DFT results

Mg3SbAs (space group C2/m) | PBEsol | calculated density 3.807 g/cm³ | average distance from each atom to its closest neighbor 2.717 Å | unit-cell parameter a 15.74 Å | length of lattice vector b 4.446 Å | cell length c 7.609 Å | β angle of the conventional unit cell 117.9 deg
3C-SiC (space group F-43m) | PBEsol | calculated density 3.215 g/cm³ | average distance from each atom to its closest neighbor 1.888 Å | unit-cell parameter a 4.359 Å | minimum Si–neighbor distance d_min 1.888 Å; vs experiment: density 3.2 g/cm³ (β, powder), a = 4.35 Å (fcc)
GaYN2 (space group P-4m2) | PBEsol | calculated density 5.367 g/cm³ | average distance from each atom to its closest neighbor 2.064 Å | unit-cell parameter a 3.457 Å | cell length c 4.833 Å | average Y-site bond length (4 nearest neighbors) 2.212 Å
TaTiC2 (space group P4/nmm), 2 + 2 superlattice | PBEsol | calculated density 10.02 g/cm³ | average distance from each atom to its closest neighbor 2.136 Å | unit-cell parameter a 3.097 Å | cell length c 8.743 Å | mean nearest-neighbour (NN) distance of tantalum for a coordination number of 6 2.196 Å | mean nearest-neighbour (NN) distance of titanium for a coordination number of 6 2.181 Å
fluorite-type LaH2 (space group Fm-3m), +0.5% biaxial strain in the (001) plane | PBEsol | calculated density 5.321 g/cm³ | average distance from each atom to its closest neighbor 2.426 Å | shortest La–X distance (X in the first shell) 2.426 Å | longest center-to-vertex distance in the La coordination polyhedron 2.426 Å | strain perpendicular to the (001) plane -0.571 %; vs experiment: unstrained LaH2 (fcc, Fm-3m): density 5.14 g/cm³
trigonal Ca3CdHg2 (space group P-3m1) | PBEsol | calculated density 6.724 g/cm³ | average distance from each atom to its closest neighbor 3.204 Å | unit-cell parameter a 5.284 Å | cell length c 6.474 Å | mean nearest-neighbour (NN) distance of mercury for a coordination number of 8 3.230 Å | mean nearest-neighbour (NN) distance of cadmium for a coordination number of 8 3.251 Å
LuRu2Si2 (space group I4/mmm) | PBEsol | calculated density 9.057 g/cm³ | average distance from each atom to its closest neighbor 2.503 Å | unit-cell parameter a 4.112 Å | cell length c 9.395 Å | average Lu-site bond length (18 nearest neighbors) 3.175 Å; vs experiment: a = 4.131, c = 9.411 Å (diffraction)
zinc-blende gallium mononitride | PBEsol | calculated density 6.116 g/cm³ | average distance from each atom to its closest neighbor 1.947 Å | unit-cell parameter a 4.497 Å | average N-site bond length (4 nearest neighbors) 1.947 Å; vs experiment: density 6.095 g/cm³ (zincblende), a = 4.53 Å (zincblende)
tetragonal InAl2P2N (space group I-4m2) | PBEsol | calculated density 3.842 g/cm³ | average distance from each atom to its closest neighbor 2.201 Å | unit-cell parameter a 3.746 Å | cell length c 15.08 Å | average N-site bond length (4 nearest neighbors) 2.027 Å
tetragonal PbTiSe3 (space group P4mm) | r2SCAN | calculated density 5.733 g/cm³ | average distance from each atom to its closest neighbor 2.527 Å | unit-cell parameter a 4.897 Å | cell length c 5.941 Å | average distance from the Se site to its first coordination shell 2.510 Å
tetragonal InAl2P3 (space group I-4m2) | PBEsol | calculated density 3.296 g/cm³ | average distance from each atom to its closest neighbor 2.401 Å | unit-cell parameter a 3.963 Å | cell length c 16.79 Å | average P-site bond length (4 nearest neighbors) 2.427 Å
Tl2Bi2TeSe3 (space group Cm) | PBEsol | calculated density 8.250 g/cm³ | average distance from each atom to its closest neighbor 3.019 Å | unit-cell parameter a 15.17 Å | length of lattice vector b 4.305 Å | cell length c 7.442 Å | β angle of the conventional unit cell 99.24 deg
AlGaN2 (space group I-42d) | PBEsol | calculated density 4.744 g/cm³ | average distance from each atom to its closest neighbor 1.906 Å | unit-cell parameter a 4.434 Å | cell length c 8.883 Å | average Al-site bond length (4 nearest neighbors) 1.891 Å
cubic HfNb3C4 (space group Pm-3m) | PBEsol | calculated density 9.312 g/cm³ | average distance from each atom to its closest neighbor 2.242 Å | unit-cell parameter a 4.483 Å | mean nearest-neighbour (NN) distance of hafnium for a coordination number of 6 2.242 Å | mean nearest-neighbour (NN) distance of niobium for a coordination number of 6 2.242 Å
rhombohedral LiCoSe2 (space group R-3m) | PBEsol | calculated density 5.675 g/cm³ | average distance from each atom to its closest neighbor 2.465 Å | unit-cell parameter a 3.548 Å | cell length c 18.02 Å | average Se-site bond length (6 nearest neighbors) 2.551 Å
hexagonal PtAl3 (space group P-6m2) | PBEsol | calculated density 7.332 g/cm³ | average distance from each atom to its closest neighbor 2.653 Å | unit-cell parameter a 2.919 Å | cell length c 8.470 Å | average Pt-site bond length (12 nearest neighbors) 2.759 Å
antifluorite dimagnesium silicide, -1.6% biaxial strain in the (001) plane | PBEsol | calculated density 2.070 g/cm³ | average distance from each atom to its closest neighbor 2.714 Å | shortest Si–X distance (X in the first shell) 2.714 Å | longest center-to-vertex distance in the Si coordination polyhedron 2.714 Å | strain perpendicular to the (001) plane 0.690 %; vs experiment: unstrained Mg2Si (Fm-3m): density 1.99 g/cm³ (300 K)
orthorhombic TaWAl6 (space group Cmmm) | PBEsol | calculated density 7.187 g/cm³ | average distance from each atom to its closest neighbor 2.693 Å | unit-cell parameter a 5.388 Å | length of lattice vector b 8.375 Å | cell length c 5.394 Å | average Ta-site bond length (12 nearest neighbors) 2.787 Å
Ti2NbAl5 (space group P4/mmm) | PBEsol | calculated density 4.265 g/cm³ | average distance from each atom to its closest neighbor 2.763 Å | unit-cell parameter a 3.908 Å | cell length c 8.249 Å | average Nb-site bond length (12 nearest neighbors) 2.811 Å
alpha-elemental tin (space group Fd-3m), -1.6% uniaxial strain along [110] | r2SCAN | calculated density 5.611 g/cm³ | average distance from each atom to its closest neighbor 2.831 Å | shortest Sn–X distance (X in the first shell) 2.831 Å | longest center-to-vertex distance in the Sn coordination polyhedron 2.842 Å | average Poisson strain 0.403 %; vs experiment: unstrained Sn (α (gray tin, diamond cubic), Fd-3m): density 5.77 g/cm³
antifluorite disodium telluride, -0.8% biaxial strain in the (001) plane | PBEsol | calculated density 3.071 g/cm³ | average distance from each atom to its closest neighbor 3.124 Å | shortest Te–X distance (X in the first shell) 3.124 Å | longest center-to-vertex distance in the Te coordination polyhedron 3.124 Å | strain perpendicular to the (001) plane 0.626 %; vs experiment: unstrained Na2Te (Fm-3m): density 2.9 g/cm³
hexagonal magnesium diboride | PBEsol | calculated density 2.681 g/cm³ | average distance from each atom to its closest neighbor 2.008 Å | unit-cell parameter a 3.061 Å | cell length c 3.506 Å | average Mg-site bond length (12 nearest neighbors) 2.489 Å; vs experiment: density 2.62 g/cm³ (theoretical (X-ray) density), a = 3.086, c = 3.522 Å (hexagonal)
orthorhombic ZrTaSi (space group Ima2) | PBEsol | calculated density 9.673 g/cm³ | average distance from each atom to its closest neighbor 2.653 Å | unit-cell parameter a 5.149 Å | length of lattice vector b 6.330 Å | cell length c 6.325 Å | average Zr-site bond length (15 nearest neighbors) 3.089 Å
hcp elemental cadmium | PBEsol (remark: doubtful: the k-mesh, or the interpolation on it, may be too coarse) | calculated density 8.985 g/cm³ | average distance from each atom to its closest neighbor 3.012 Å | unit-cell parameter a 3.012 Å | cell length c 5.288 Å | average Cd-site bond length (12 nearest neighbors) 3.088 Å; vs experiment: density 8.65 g/cm³ (distorted hexagonal), a = 2.98, c = 5.62 Å (hexagonal)